Computed values

A (110) slab of RhAl3 intermetallic (P4/mmm) (6.1 Å thick film) was studied in LDA, where its calculated band gap equals 0.00 eV.
Within PW91, AgAl5 (C2/m) is found to have a calculated band gap of 0.00 eV.
Al6Ga2Te2Se3S3 (P3m1) was studied in HSE06@PBE, where its calculated band gap equals 1.40 eV.
An isolated sheet of WSSe (P-3m1) (4L) was studied in HSE, where its calculated band gap equals 1.37 eV. In the lab, WSSe (P3m1) shows an optical gap of 1.9 eV (film, 1 layer, 0 K, photoluminescence).